Q: What does r2SCAN+rVV10 give for the (130) face of ordered SnTe₀.₂Se₀.₈ in I4 (Sn₅TeSe₄-terminated, with Sn₅TeSe₄ beneath, from the bulk band edges)?
A: The ionization potential (IP) is 4.20 eV.

Task: estimate the DFT-HSE06 result for the (001) face of ordered CuAlTe₀.₅S₁.₅ in C2 (S-terminated, with Al beneath, from the bulk band edges).
Answer: ionization potential (IP) 6.35 eV

Q: What does DFT-HSE06 give for the (021) face of CoC₄N₂H₄Cl₂ in Cmmm (terminated by 0.5 Cl (out of C₂Cl), with 2 H, C₂Cl₀.₅ (out of C₂Cl) and CoN₂ beneath, from the bulk band edges)?
A: The ionization potential (IP) is 7.04 eV.

Q: What does r2SCAN+rVV10 give for the (101̄) face of BBiS₄Sn in P2₁ (SnS-terminated, with 2 S beneath, from the bulk band edges)?
A: The ionization potential (IP) is 5.31 eV.

Q: What does DFT-r2SCAN give for the (001) face of Fe₂InO₄ in P2/c (terminated by half a plane of In, with O beneath, from the bulk band edges)?
A: The ionization potential (IP) is 5.04 eV.

Q: What does DFT-HSE06 give for the (101) face of marcasite-type P₂Ru in Pnnm (P-terminated, with Ru beneath, from the bulk band edges)?
A: The ionization potential (IP) is 5.33 eV.

Q: What does DFT-HSE06 give for the (110) surface of KNa2FeO3 in Pnma (ending in KFeO over Na4O4, from the bulk band edges)?
A: The ionization potential (IP) is 4.49 eV.

Q: What does DFT-r2SCAN give for the (110) surface of PdSO4 in C2/c (ending in half a plane of Pd over 2 O, from the bulk band edges)?
A: The ionization potential (IP) is 6.98 eV.

Task: estimate the DFT-r2SCAN result for the (201̄) face of ordered CuBSe₀.₅S₁.₅ in C2 (Cu-terminated, with S beneath, from the bulk band edges).
Answer: ionization potential (IP) 4.77 eV

Task: estimate the DFT-r2SCAN result for the (001) surface of CaGa2S4 in Fddd (ending in half a plane of Ca over S, Ga2S2, S, Ca and S, from the bulk band edges).
Answer: ionization potential (IP) 4.98 eV

Task: estimate the DFT-r2SCAN result for the (101̄1) face of F₆RhZn in R3̄ (terminated by half a plane of Zn, with F beneath, from the bulk band edges).
Answer: ionization potential (IP) 8.14 eV

Q: What does DFT-HSE06 give for the (010) face of BiLa₃Se₆ in Cmc2₁ (terminated by 3 Se, with Bi beneath, from the bulk band edges)?
A: The ionization potential (IP) is 6.44 eV.

Task: estimate the DFT-r2SCAN result for the (010) face of Au₂BaGeS₄ in C222₁ (Ba-terminated, with 2 S beneath, from the bulk band edges).
Answer: ionization potential (IP) 3.36 eV

Q: What does DFT-HSE06 give for the (001) face of ordered CuGa₀.₇₅Al₀.₂₅Se₂ in P1 (Cu-terminated, with Se, Cu, Se and Al beneath, from the bulk band edges)?
A: The ionization potential (IP) is 5.65 eV.

Q: What does DFT-HSE06 give for the (110) surface of Be2SnSiAs4 in I-4 (ending in BeSnAs2 over As, from the bulk band edges)?
A: The ionization potential (IP) is 5.26 eV.

Measurements on N4Sn3 (Fd-3m) find an ionisation energy of 5.9 eV (film).
Task: estimate the DFT-r2SCAN result for the (100) face of spinel N₄Sn₃ (terminated by half a plane of Sn, with 2 N beneath, from the bulk band edges).
Answer: ionization potential (IP) 5.84 eV